DFT results

## Sr2CaMgF8 (I4/mmm)
GGA-PBE results
ΔE$_f$: -3.7 eV/atom

## cubic InLi$_2$Pd (F-43m), Ga-for-In substitution (GaIn), 1 out of 8
PW91 results
remark: doubtful: it includes the strain energy of another functional's geometry
substitution energy: -0.2 eV

## hcp Sc (P6$_3$/mmc), (10-10) facet, 17.2 Å thick film
SevenNet-l3i5 (machine-learned potential) results
specific surface energy: 1.2 J/m2

## NbPO5 (P4/nmm)
GGA-PBE results
volume: 13 Å^3/atom
measured: NbPO5 (P4/n): volume = 11.97 Å³/atom (diffraction)